CdBe$_4$S$_3$Se$_2$ (space group R3m, No. 160), (11-20) face, 5.4 Å thick by HSE06 → calculated smallest direct gap 3.409 eV
SiGe (space group P-6m2, No. 187) by HSE06@PBE → calculated smallest direct gap 1.083 eV
ytterbium telluride, (001) surface slab, ≈12-Å-thick layer by HSEsol → calculated smallest direct gap 1.032 eV
defect stannite zinc indium selenide, (101) face, 15.3 Å thick by PBEsol → calculated smallest direct gap 0.918 eV [experimental value: ZnIn2Se4 (I-42m): band gap 1.82 eV (film, 293 K, optical absorption)]
α-quartz germanium dioxide by HSE06@PBE → calculated smallest direct gap 5.432 eV [experimental value: band gap 6.6 eV (hexagonal, quartz type)]
thorium silicate (space group I4$_1$/amd, No. 141), (110) face, 10.1 Å thick by HSE06 → calculated smallest direct gap 5.811 eV
InGaAlSb$_3$ (space group Imm2, No. 44), (100) face, 11.1 Å thick by PBE → calculated smallest direct gap 0.600 eV
In$_4$AlP$_2$As$_3$ (space group C2, No. 5), (100) face, 18.7 Å thick by PBE → calculated smallest direct gap 1.042 eV
w-BN (space group P63mc), (11-20) surface, 7.6 Å film by LDA → calculated smallest direct gap 4.126 eV [experimental value: BN (hexagonal (layered), P63/mmc): smallest direct gap 6.42 eV (film, 300 K, photocurrent excitation spectroscopy)]
MgZnTe$_2$ (space group P3m1, No. 156), (11-20) face, 8.8 Å thick by PBE+D3 → calculated smallest direct gap 2.454 eV
MgO (space group Fm-3m), (001) surface, 12.6 Å film by HSE03 → calculated smallest direct gap 4.744 eV [experimental value: bulk MgO (rock salt, Fm-3m): band gap 7.7 eV]
In$_4$GaSb$_5$ (space group I-4m2, No. 119), (100) face, 9.3 Å thick by HSE06 → calculated smallest direct gap 1.171 eV [experimental value: bulk Ga0.2In0.8Sb (alloy, F-43m): band gap 0.23 eV (polycrystal, 300 K, electrical and optical)]
silica (space group I-4, No. 82) by PBE0@PBE → calculated smallest direct gap 8.204 eV [experimental value: SiO2 (P42/mnm): optical gap 8.75 eV (single crystal, 290 K, optical absorption threshold)]
InAlS$_3$ (space group P6$_3$/mmc, No. 194), (10-10) face, 10.2 Å thick by LDA → calculated smallest direct gap 0.947 eV
matlockite (PbFCl), (100) face, 6.1 Å thick by HSE06 → calculated smallest direct gap 4.550 eV [experimental value: bulk PbFCl (P4/nmm): band gap 5.2 eV (single crystal, reflection spectroscopy)]
calcium nitride fluoride (space group R-3m, No. 166), (11-20) face, 3.5 Å thick by PBE+D3 → calculated smallest direct gap 0.826 eV
beta-gallium oxide (space group C2/m, No. 12), (100) face, 11.8 Å thick by HSE06@PBE → calculated smallest direct gap 4.183 eV [experimental value: bulk Ga2O3 (β, C2/m): smallest direct gap 4.9 eV (ARPES)]
chalcopyrite magnesium germanium phosphide, (110) face, 8.2 Å thick by PBE → calculated smallest direct gap 1.051 eV [experimental value: bulk MgGeP2 (sphalerite, F-43m): band gap 2.0 eV]
Ta3N5 (space group Cmcm), (001) surface, 20.7 Å film by PBE0@PBE → calculated smallest direct gap 3.241 eV
Mg$_4$ZnO$_5$, (100) surface slab, ≈9-Å-thick layer, film plane {211} in the underlying cubic frame, outermost Mg exchanged for Sn by LAK → calculated smallest direct gap 1.373 eV
hexagonal La2O3 (space group P-3m1) by HSE06@PBE → calculated smallest direct gap 5.851 eV [experimental value: La2O3 (C-form, Ia-3): optical gap 5.6 eV (film, onset of strong absorption, UV absorption edge)]
Zn3S2Se (space group P3m1), (11-20) surface, 7.7 Å film by PBE0@PBE → calculated smallest direct gap 4.143 eV
Cd$_3$Se$_2$Te (space group P3m1, No. 156), (11-20) face, 8.8 Å thick by HSEsol → calculated smallest direct gap 2.116 eV
GeSSe (space group P3m1, No. 156), isolated sheet, 1L nanosheet by HSE06 → calculated smallest direct gap 1.450 eV